compound; space group; case; method; result; lab value
IrRhCo2; Cm; +2% uniaxial strain along [010], other dimensions held; PBEsol; net magnetic moment 0.68 μB/atom; -
CdZnSSe; P3m1; biaxial ε∥ = +3%, (112̄0) plane; MACE-MPA-0 (machine-learned potential); volume 25.8 Å³/atom; -
Li₂HfMoO₆; R3; -; GW (G₀W₀@PBE); computed smallest direct gap 3.996 eV; -
RuCo2NiSi8; Pmmm; +1.5% biaxial strain in the (001) plane, other dimensions held; r2SCAN; "mean distance to the nearest neighbour 2.335 Å; shortest distance from Ru to its first shell of neighbours 2.442 Å; longest distance from Ru to its first shell of neighbours 2.457 Å"; -
Cs₂CdSeSO₆; R3m; at 3 GPa; LAK; volume 17.5 Å³/atom; -
Sn3S2Se; P-3m1; on the lattice of Pb3S2Se; PBEsol; "mean distance to the nearest neighbour 2.971 Å; mean distance from the Sn site to its 6 nearest neighbours 2.984 Å"; -
WMoN₂; P3̄m1; at 16 GPa; AM05; volume 9.5 Å³/atom; -
chalcopyrite zinc germanium arsenide; I4̄2d; -; SevenNet-0 (machine-learned potential); volume 23.5 Å³/atom; volume 22.40 Å³/atom (diffraction)
Zn3Bi2; Pn-3m; on the lattice of Zn3Sb2; r2SCAN; density of states within about 0.2 eV of the Fermi level 0.179 states/eV per atom; -
SnSSe; -; sheet, with the lattice vectors of PtSSe; PET-OMAD-S (machine-learned potential); lowest optical phonon at the zone centre (negative if imaginary) 137.4 cm⁻¹; -
Ge₂ZrTiO₆; Pmm2; at 3 GPa; MACE-MPA-0 (machine-learned potential); volume 13.4 Å³/atom; -
BaSrRu₂O₆; Imm2; biaxial ε∥ = -2.4%, (001) plane; MACE-MPA-0 (machine-learned potential); volume 12.7 Å³/atom; -
MgCdSn₂Se₄; Cmmm; under uniaxial strain of -1.6% in the [001] direction; PBE; "lattice constant a 8.371 Å; lattice constant b 11.72 Å; lattice constant c 4.079 Å; density 5.724 g/cm³; mean distance to the nearest neighbour 2.896 Å; shortest distance from Mg to its first shell of neighbours 2.866 Å"; -
KCu₃MnS₄; P4̄3m; -; SCAN; "density of states within about 0.2 eV of the Fermi level 0.578 states/eV per atom; spin polarisation near the Fermi level 100 %; largest spin moment on one atom 2.996 μB"; -
Si₂GeN₄; P2₁/m; under uniaxial strain of -2% in the [010] direction; PBEsol; "longest distance from Ge to its first shell of neighbours 1.850 Å; mean transverse strain 0.392 %"; -
chalcopyrite ZGP; I4̄2d; biaxial ε∥ = -3%, (001) plane; r2SCAN; volume 19.2 Å³/atom; unstrained ZnGeP2 (I-42d): volume 20.05 Å³/atom (diffraction)
MnSiSb₂; P3m1; -; r2SCAN; computed band gap 0.00 eV; -
WMo₂VS₈; Pmm2; -; PBEsol; density of states within about 0.4 eV of the Fermi level 0.243 states/eV per atom; -
SbBiSeTe2; R3m; -; PBE+D3(BJ); "density 7.192 g/cm³; mean distance to the nearest neighbour 3.018 Å; lattice constant a 4.242 Å; lattice constant c 29.55 Å; mean distance from the Bi site to its 6 nearest neighbours 3.058 Å"; -
beryllium chloride (BeCl₂); P3̄m1; -; rSCAN; computed band gap 6.64 eV; -
HgSnSb₂Te₅; P3m1; -; LDA; volume 30.0 Å³/atom; -
HfNbS₄; -; sheet; MS2; work function 5.47 eV; -
Be₄Se₃S; P4̄3m; (111)-plane biaxial strain: -3%, cell clamped out of plane; GW (G₀W₀@PBE); computed band gap 3.41 eV; -
Co₂Pd₂GeSi₃; Pm; -; PBEsol; "density 7.672 g/cm³; mean distance to the nearest neighbour 2.320 Å; lattice constant a 5.373 Å; lattice constant b 3.267 Å; lattice constant c 6.011 Å; β of the conventional cell 90.11 °"; -